Calculations on Pb2Sn4Se3Te3 (space group P2/m) (-3.6% biaxial strain in (001), no Poisson relaxation) with hybrid DFT (HSE06) yield a theoretical band gap of 0.0 eV.

With WC, we obtain for Cd2SSe (space group P-4m2) a theoretical band gap of 0.5 eV.

Calculations on In3AlN4 (space group Pm) (+1% [100] uniaxial strain) with DFT (r2SCAN) yield a largest In–ligand distance in the first coordination shell of 2.226 angstrom and an average transverse strain of -0.255 %.

Calculations on Ba4As3 (space group I-43d) with PET-OMat-S (machine-learned potential) yield a cell volume per atom of 36 Å³ per atom.

With PBE0, we obtain for B1 RbF a theoretical band gap of 8.5 eV. In experiments on RbF (Fm-3m), the band gap is 10.3 eV.

Calculations on CsNbO3 (space group Pm-3m) with vdW-DF-cx yield a ΔHf of -2.6 eV per atom.

With DFT-PBEsol, we obtain for TaSiC2 (space group P3m1) a cell volume per atom of 12 Å³ per atom.

With DFT-PBEsol, we obtain for KScSiO4 (space group P63) a cell volume per atom of 17 Å³ per atom.